PBE+D3(BJ) run on Cl2CuI2Sb [P3m1] finished: density = 5.072 g/cm^3, average nearest-neighbor distance ⟨dNN⟩ = 2.804 Å, a = 4.146 Å, length of lattice vector c = 11.22 Å, average distance from the Cu site to its 6 nearest neighbors = 2.758 Å
PBE+D3(BJ) run on S8VW3 [P-6m2] finished: density = 6.929 g/cm^3, average nearest-neighbor distance ⟨dNN⟩ = 2.390 Å, a = 3.150 Å, length of lattice vector c = 23.95 Å, average distance from the V site to its 6 nearest neighbors = 2.343 Å
DFT-PBE run on WS3 (tungsten trisulfide) [P-421m] finished: density = 3.018 g/cm^3, average nearest-neighbor distance ⟨dNN⟩ = 2.177 Å, a = 12.71 Å, length of lattice vector c = 3.814 Å, d_min(W–any atom) = 2.129 Å
DFT-r2SCAN run on BrCdS2Sb [C2/m] finished: density = 4.980 g/cm^3, average nearest-neighbor distance ⟨dNN⟩ = 2.605 Å, a = 13.06 Å, cell length b = 3.943 Å, length of lattice vector c = 9.799 Å, interaxial angle β in the conventional cell = 91.60 degrees [experiment: a = 12.938 Å (293.15 K, X-ray diffraction, on the paper's own axes)]
PBE+D3(BJ) run on AsPPbSn [R3m] finished: density = 5.533 g/cm^3, average nearest-neighbor distance ⟨dNN⟩ = 2.593 Å, a = 4.120 Å, length of lattice vector c = 26.45 Å, average distance from the As site to its 3 nearest neighbors = 2.668 Å
DFT-PBEsol run on O8Si3Zr [C2], at 9 gigapascals finished: density = 4.400 g/cm^3, average nearest-neighbor distance ⟨dNN⟩ = 1.663 Å, average distance from the Zr site to its 4 nearest neighbors = 2.096 Å
DFT-PBEsol run on B1 scandium nitride, -3% (001) biaxial strain finished: density = 4.604 g/cm^3, average nearest-neighbor distance ⟨dNN⟩ = 2.166 Å, shortest N–X distance (X in the first shell) = 2.166 Å, maximum first-shell N–neighbour separation r_max = 2.267 Å, ε⊥ (normal to the (001) plane) = 1.564 % [experiment: unstrained ScN (B1, Fm-3m): density 4.21 g/cm³]
DFT-PBEsol run on monoclinic B3Ni4 finished: density = 7.663 g/cm^3, average nearest-neighbor distance ⟨dNN⟩ = 1.969 Å, a = 6.317 Å, cell length b = 4.828 Å, length of lattice vector c = 7.764 Å, interaxial angle β in the conventional cell = 102.0 degrees [experiment: density 7.43 g/cm³ (monoclinic, theoretical density), a = 6.428, b = 4.88, c = 7.819 Å (crystal structure refinement, on the paper's own axes)]